Computed values

| Compound | Symmetry | Case | Method | Result | experimental value |
|---|---|---|---|---|---|
| AlF6Lu | Fm-3m | - | r²SCAN | net spin moment 0.0 Bohr magnetons per atom | - |
| rock-salt BrLi | Fm-3m | non-spin-polarized | r²SCAN | average volume per atom 21 Å³ per atom | BrLi (Fm-3m): volume 20.81 Å³/atom (diffraction) |